ordered Sn0.5Ge0.5 [I2_12_12_1, No. 24], (001) plane strained biaxially by -1.6% by PET-OMat-S (machine-learned potential) → volume per atom 29 Å3/atom
SnGe7 [R3m] by MACE-MPA-0 (machine-learned potential) → volume per atom 25 Å3/atom
elpasolite AgCs2SbCl6 by PBEsol+D3(BJ) → volume per atom 28 Å3/atom; vs measured: volume 30.32 Å³/atom (213 K, diffraction)
Si by DFT-PBEsol → volume per atom 20 Å3/atom; vs measured: volume 20.02 Å³/atom (diffraction)
Co4TaScLi2 [R-3m, No. 166] by DFT-PBE → volume per atom 13 Å3/atom
HfZr2TiSe8 [R3m] by DFT-PBEsol → volume per atom 21 Å3/atom
SnGeSi2O8 [P2/m], +2% uniaxial strain along [010] by rigid-ion Morse (force field) → volume per atom 10 Å3/atom
RhRu5 [P-3m1, No. 164] by DFT-PBE → volume per atom 14 Å3/atom
ferroelectric TaLiO3 by PET-OMat-S (machine-learned potential) → volume per atom 11 Å3/atom; vs measured: volume 10.57 Å³/atom (293 K, diffraction)
TaSbO [C2/m, No. 12] by DFT-PBEsol → volume per atom 23 Å3/atom
Ti3TaSi4 [Pmmm, No. 47], at 1.5 gigapascals by PET-MAD-S 1.6 (machine-learned potential) → volume per atom 15 Å3/atom
cubic TiPbO3 by DFT-PBE → volume per atom 13 Å3/atom; vs measured: TiPbO3 (P4mm): volume 12.62 Å³/atom (298 K, diffraction)